DFT results

[PBEsol+U] EuCuTeF (space group P4/nmm): cell volume per atom = 19.7 Å³/atom
[r²SCAN] Ga3AlN4 (space group P3m1), -0.8% uniaxial strain along [0001]: m_h* (harmonic average over directions) = 0.696 mₑ, energy relative to the unstrained structure = 0.856 meV/atom, uniaxial stress (tension positive) = -2.898 GPa
[rev-vdW-DF2] AgH4WNSe4 (space group I-4): m_h* (harmonic average over directions) = 0.990 mₑ, median optical transition energy E_med = 3.402 eV
[PBEsol] Cr3PtAu4 (space group P2/m), +2.4% [100] uniaxial strain, lateral dimensions fixed: mean NN distance = 2.783 Å, distance from platinum to the closest atom in its first coordination shell = 2.812 Å, longest Pt bond length in the first coordination shell = 2.871 Å
[MACE-MPA-0 (machine-learned potential)] ScPd2Sb (space group Fm-3m): cell volume per atom = 17.9 Å³/atom
[r²SCAN] Sc2Mn2CSi2 (space group C2/m), ferromagnetic: E_form = -0.62 eV/atom
[GFN1-xTB (tight binding)] SnGeSi8 (space group Imm2) (remark: doubtful: the gap is so narrow that the bands may be inverted): electron band mass = 0.27 mₑ
[SCAN0] silicon diselenide (space group Ibam), +1.5% [100] uniaxial strain, lateral dimensions fixed: computed minimum direct energy gap = 4.039 eV
[HSE06] CaTiPb2O6 (space group P4mm), +0.75% isotropic strain within the (001) plane: computed band gap E_g = 1.67 eV
[rVV10] C20H10Cl8O4 (space group P-1) (remark: doubtful): electron band mass = 2.29 mₑ
[vdW-DF3-opt1] CBrN (space group P4/nmm), at 1.5 GPa: cell volume per atom = 19.0 Å³/atom
[evGW0@r2SCAN] ZrSiS4 (space group I41/amd), pressure: 1 GPa: computed minimum direct energy gap = 2.962 eV
[DD-RSH-CAM] lithium orthotantalate (space group I-43m): computed band gap E_g = 7.58 eV [lab value: Li3TaO4 (alloy, Fm-3m): band gap = 4.65 eV]
[LDA] BaCdAsF (space group P4/nmm), -1.5% uniaxial strain along [001]: electron band mass = 0.23 mₑ
[r²SCAN] SrPt3B (space group P4mm): E_form = -0.68 eV/atom
[HSE06] TiRuNi3In3 (space group Amm2): computed band gap E_g = 0.00 eV
[PBEsol] Hf2TiMoO8 (space group C2/m): cell volume per atom = 11.6 Å³/atom
[AM05] Ga5Al3AsSb7 (space group Pmm2) (remark: doubtful: the gap is so narrow that the bands may be inverted): m_h* (harmonic average over directions) = 0.070 mₑ
[r²SCAN] MoPtAgAl (space group F-43m): net magnetic moment μ = 0.42 μB/atom
[PET-OMat-S (machine-learned potential)] RuIrNi3Al5 (space group P4mm): cell volume per atom = 12.7 Å³/atom
[PBEsol] Hf4CuAu3Ge8 (space group I-42m): electronic DOS in a window of about ±0.4 eV centered on the Fermi energy = 0.390 states/eV per atom
[rMGGAC] Ta2Au9Ni (space group P4/mmm): computed band gap E_g = 0.00 eV
[r²SCAN] Pb4S2SeTe (space group R-3m), 20% unlike-species pairs, R-3m ordering: calculated density = 7.799 g/cc, mean NN distance = 3.055 Å, lattice parameter a = 4.360 Å, unit-cell edge length c = 85.33 Å
[HSE06] CoPtPdCu (space group F-43m) (remark: doubtful: it includes the strain energy of another functional's geometry): E_form = -0.30 eV/atom
[PET-OMat-S (machine-learned potential)] MnCo2Al5 (space group I4/mmm): bulk modulus K = 130 GPa
[PBEsol] AgAlSiO4 (space group I-4): electron band mass = 0.56 mₑ
[optB88-vdW] FeNb2Ga2 (space group P4/mbm) (remark: doubtful: it includes the strain energy of another functional's geometry): E_form = -0.15 eV/atom
[r2SCAN+D3(BJ)] xenon (space group P63/mmc): cell volume per atom = 61.2 Å³/atom
[LDA] YAg2Al2 (space group I4/mmm): electronic DOS in a window of about ±0.2 eV centered on the Fermi energy = 0.526 states/eV per atom
[r2SCAN+D3(BJ)] Ge6H12N3OP (space group R3m): cell volume per atom = 13.3 Å³/atom
[HSE06+D3(BJ)] Mo2NbSnS8 (space group Amm2), ε_[001] = -2.4%, uniaxial: cell volume per atom = 18.1 Å³/atom
[PBEsol] Cr3Ir (space group Pm-3n), pressure: 5 GPa: computed band gap E_g = 0.00 eV [lab value: Cr3Ir (Pm-3n) at ambient pressure: band gap = 0 eV (a metal, no gap)]